Computed values

compound, space group, functional, volume [Å³/atom], measured
BiAl2SbO6, P6_3, r²SCAN+rVV10, 14.0, -
FeTc2O4, Imm2, r²SCAN, 11.1, -
LiCa4MnOs2O12, P2_1/c, r²SCAN+U, 11.3, -
Sr5Si3, I4/mcm, GGA-PBE, 32.3, "volume 32.17 Å³/atom (298 K, diffraction)"
BaTeO3, R3m, r²SCAN, 17.3, BaTeO3 (P21/m): volume 18.76 Å³/atom (diffraction)
I, I41/amd, GGA-PBE, 44.4, I (Cmce): volume 42.63 Å³/atom (diffraction)
FeGaCl6, P2/c, r²SCAN+U, 30.5, -
CsCuF3, P4/mbm, r²SCAN+rVV10, 15.8, -